Cu2MgGeTe4 [I-4, #82] by DFT-HSE06 => theoretical band gap 0.66 eV
SrGeO3 [Pm-3m, #221] by DFT-HSE06 => theoretical band gap 2.01 eV; vs measured: band gap = 2.8 eV (cubic perovskite)
MoS3Cl [C2] by DD-r2SCANH with spin-orbit coupling => theoretical band gap 1.35 eV
KLiO [P4/nmm] by optB86b-vdW => theoretical band gap 3.42 eV